Simulation summary

Cd2Pb3Se5 [R-3m], ε = +2% along [11-20], all other strain components zero
functional: r2SCAN meta-GGA
electron effective mass m*: 0.20 m₀

AuRbTeSe2 [C2/c]
functional: PET-OMat-S+D3(BJ) (machine-learned potential)
volume per atom: 30.2 Å3/atom

Na2O [P4_2/mnm]
functional: TM
computed bandgap: 0.93 eV

C10H10Cl4N2Pt [C2/m]
functional: optB88-vdW
computed bandgap: 0.69 eV

AuCuV10 [C2/m], shear strain of +3% between the [010] and [100] directions
functional: PET-OMat-S (machine-learned potential)
ΔE vs. the undeformed cell: 2.446 meV per atom
shear component of the stress tensor: 1.931 GPa

YSc2Al2N5 [R3m]
functional: DFT (PBEsol)
computed bandgap: 0.23 eV

WGeO4 [Pnna]
functional: r2SCAN meta-GGA
longest center-to-vertex distance in the W coordination polyhedron: 2.085 Å

IrAgCu2Co4 [P3m1]
functional: MACE-MPA-0 (machine-learned potential)
G_Hill: 43.91 GPa
isotropic Young's modulus in the Voigt–Reuss–Hill (VRH) scheme: 119.6 GPa
elastic stiffness c11: 213.1 GPa
elastic stiffness c12: 137.0 GPa
elastic stiffness c13: 84.15 GPa
elastic stiffness c33: 263.9 GPa

Mg3Sr2BaO6 [C2]
functional: HSE12s
computed bandgap: 4.87 eV

In2AuCuPd6 [P-1], +1.6% (001) biaxial strain, out-of-plane dimension fixed
functional: PET-OMat-S (machine-learned potential)
ΔE vs. the undeformed cell: 7.758 meV per atom
average in-plane normal stress (+ tensile, − compressive): 4.564 GPa

Al2Na2SeS3 [C2]
functional: PBEsol+D3
heat of formation: -1.35 eV/atom

CsNa2P [R3m]
functional: DFT-LDA
remark: doubtful: it includes the strain energy of another functional's geometry
heat of formation: -0.30 eV/atom

Nb2TiTaC4 [P3m1]
functional: r2SCAN meta-GGA
remark: doubtful
N(E) within ~0.2 eV of E_F: 0.447 states/eV per atom

C7H4BrNO [P2_1], 4 GPa
functional: GW (G0W0@PBEsol)
computed E_g (direct): 4.481 eV

TiCu2BeSe4 [I-42m]
functional: r2SCAN meta-GGA
density: 5.056 g/cm3
average nearest-neighbor distance: 2.316 Å
cell parameter a: 5.502 Å
c lattice constant: 10.85 Å
mean distance d_avg of the 4 nearest atoms from the Ti site: 2.429 Å

Co6FeMn5 [Cmmm]
functional: mBEEF
N(E) within ~0.4 eV of E_F: 0.714 states/eV per atom
spin polarisation of the electronic states near the Fermi level: 57.31 %
largest single-site spin moment (m_max): 3.230 Bohr magnetons

Al2Ni5Co [I4/mmm]
functional: HSE06 hybrid DFT
remark: doubtful
volume per atom: 11.4 Å3/atom

InNi2Pd [P4/mmm], +2% equibiaxial strain in (001)
functional: r2SCAN meta-GGA
volume per atom: 14.0 Å3/atom

Al2CaAs2 [R-3m]
functional: r2SCAN-L
electron effective mass m*: 0.36 m₀

TiRe2S4Se2 [P3m1], on the lattice of NbRe2S4Se2
functional: r2SCAN+D3(BJ)
average nearest-neighbor distance: 2.439 Å
mean distance d_avg of the 6 nearest atoms from the Ti site: 2.526 Å

NdPd2Sn2 [I4/mmm], -3% uniaxial strain along [100]
functional: MACE-MPA-0 (machine-learned potential)
volume per atom: 23.0 Å3/atom

AlMo2N [P6_3/mmc], +2% equibiaxial strain in (11-20)
functional: DFT (PBEsol)
volume per atom: 12.8 Å3/atom

Pb3HgZn3S7 [R3m]
functional: OFR2
computed bandgap: 0.66 eV

Heusler SnCo2Ti, -1.5% equibiaxial strain in (110)
functional: DFT (PBEsol)
volume per atom: 13.3 Å3/atom
lab value: unstrained SnCo2Ti (Fm-3m): volume 13.96 Å³/atom (diffraction)

CH6F6N3As [R-3m]
functional: HSE06+D3
density: 2.505 g/cm3
average nearest-neighbor distance: 1.327 Å
cell parameter a: 8.395 Å
c lattice constant: 16.23 Å
mean distance d_avg of the 6 nearest atoms from the As site: 1.741 Å

Ti3NiS6 [R-3], +3% uniaxial strain along [1-100]
functional: MS1
N(E) within ~0.2 eV of E_F: 0.365 states/eV per atom

Al3Ga3In2As8 [P3m1], P3m1 atomic arrangement with 20% mixed pairs
functional: HSE06 hybrid DFT
heat of formation: -0.48 eV/atom

CdVF6 [Fm-3m], spins alternating (001) planes
functional: DFT (PBEsol)
density: 3.468 g/cm3
average nearest-neighbor distance: 1.886 Å

Cd2TeSO8 [P-4m2]
functional: DFT (PBEsol)
electron effective mass m*: 0.46 m₀

Rb6OSe2 [P-3m1]
functional: DFT (PBEsol)
computed bandgap: 1.51 eV

CrMgRbCsH6 [P3m1], ferromagnetic (10-10) planes stacked antiferromagnetically
functional: HSE06 hybrid DFT
computed bandgap: 2.15 eV

Rh2NbMg [Fm-3m]
functional: PET-OMat-S (machine-learned potential)
heat of formation: -0.48 eV/atom